DFT results

NH4F (space group P-43m) by r2SCAN+rVV10 -> mean atomic volume 5.7 Å^3/atom; vs lab value: NH4F (P63mc): volume = 10.17 Å³/atom (diffraction)
CoMn3Si (space group P213) by DFT (r2SCAN) -> mean atomic volume 12.4 Å^3/atom